First-principles data

[MACE-MPA-0 (machine-learned potential)] GeBi2Te4, free-standing 2D crystal (remark: without LO-TO splitting): highest-frequency Γ mode without LO–TO splitting = 166 cm^-1
[DFT-PBE] Cd2HgZnTe4 (P3m1) (remark: without LO-TO splitting): highest-frequency Γ mode without LO–TO splitting = 172 cm^-1
[revTPSS] rock-salt PbSe (Fm-3m), -2% biaxial strain in the (001) plane (remark: without LO-TO splitting): highest-frequency Γ mode without LO–TO splitting = 82 cm^-1; vs observed: unstrained PbSe (Fm-3m): zone-centre TO phonon 44 cm⁻¹ (300 K)
[PET-OMAD-S (machine-learned potential)] TlLi2CuS2 (P-6m2) (remark: without LO-TO splitting): highest-frequency Γ mode without LO–TO splitting = 327 cm^-1
[PET-OMAD-S (machine-learned potential)] RbCuTiN2 (P-4m2) (remark: without LO-TO splitting): highest-frequency Γ mode without LO–TO splitting = 540 cm^-1
[PET-OMat-S (machine-learned potential)] Sc4In3N7 (C2/m) (remark: without LO-TO splitting): highest-frequency Γ mode without LO–TO splitting = 586 cm^-1
[GFN1-xTB (tight binding)] GeSi7 (P-43m), -2% [111] uniaxial strain (remark: without LO-TO splitting): highest-frequency Γ mode without LO–TO splitting = 454 cm^-1
[PBE+D3(BJ)] CuSnO2 (P4mm) (remark: without LO-TO splitting): highest-frequency Γ mode without LO–TO splitting = 520 cm^-1
[SevenNet-l3i5 (machine-learned potential)] Ga5AlN5P (Cm) (remark: without LO-TO splitting): highest-frequency Γ mode without LO–TO splitting = 604 cm^-1
[DFT (LDA)] In2CS (R3m) (remark: without LO-TO splitting): highest-frequency Γ mode without LO–TO splitting = 548 cm^-1
[MACE-MPA-0 (machine-learned potential)] AuAlSe2 (P-3m1) (remark: without LO-TO splitting): highest-frequency Γ mode without LO–TO splitting = 265 cm^-1
[DFT-PBE] Li3Ag (Fm-3m) (remark: without LO-TO splitting): highest-frequency Γ mode without LO–TO splitting = 351 cm^-1
[SevenNet-l3i5 (machine-learned potential)] Hf2Au (I4/mmm), on the lattice of Hf2Cu (remark: without LO-TO splitting): highest-frequency Γ mode without LO–TO splitting = 185 cm^-1
[DFT-PBE] PtNi3Al4 (Pm) (remark: without LO-TO splitting): highest-frequency Γ mode without LO–TO splitting = 375 cm^-1
[MACE-MPA-0 (machine-learned potential)] AlSb (F-43m) (remark: without LO-TO splitting): highest-frequency Γ mode without LO–TO splitting = 275 cm^-1; vs observed: highest zone-centre phonon 319 cm⁻¹ (infrared reststrahlen reflectivity)
[MACE-MPA-0 (machine-learned potential)] Pb6MgSe7 (R-3m) (remark: without LO-TO splitting): highest-frequency Γ mode without LO–TO splitting = 229 cm^-1